When WTe2 (1T' monolayer, Pmn21) is measured, the band gap is 0.06 eV (monolayer, film, doped, ARPES). According to r2SCAN+D3(BJ), WTe2 (Pmn21, No. 31) (+2% uniaxial deformation along [010]) has a theoretical band gap Eg of 0.00 eV.

At the HSE06+D3(BJ) level, ordered AlAs0.5Sb0.5 (R3m, No. 160) shows a theoretical band gap Eg of 1.06 eV.

At the GLLB-SC level, AlB2N3 (Amm2, No. 38) shows a theoretical band gap Eg of 5.30 eV.

According to r²SCAN, a sheet of BN (+1% biaxial strain in its plane) has a theoretical band gap Eg of 5.27 eV.

Measurements on Se (P3121) find a band gap of 1.84 eV (gray, helical chains). At the HSE06@PBE level, Se (P3121, No. 152) shows a theoretical band gap Eg of 1.01 eV.

Measurements on LiAl (NaTl type, Fd-3m) at ambient pressure find a band gap of 0 eV (metallic, no gap). According to GGA-PBEsol, beta-LiAl (pressure: 2.5 GPa) has a theoretical band gap Eg of 0.00 eV.

According to LDA+U, CdZn3S2Se2 (P3m1) has a theoretical band gap Eg of 0.48 eV.

At the rev-vdW-DF2 level, ordered Mg0.75Zn0.25S (R-3m, No. 166) shows a theoretical band gap Eg of 1.58 eV.

According to LDA, Al2B4N5P (Cm, No. 8) (pressure: 1.5 GPa) has a theoretical band gap Eg of 0.00 eV.

Measurements on HfO2 (amorphous) find a band gap of 5.7 eV (electron energy loss spectroscopy). At the LAK level, ferroelectric orthorhombic HfO2 shows a theoretical band gap Eg of 5.15 eV.

When RbCl (Fm-3m) is measured, the band gap is 8.2 eV (NaCl type). At the HSE06@PBE level, B1 RbCl shows a theoretical band gap Eg of 6.23 eV.

According to HSE, CuBiNCl (R3m, No. 160) has a theoretical band gap Eg of 0.98 eV.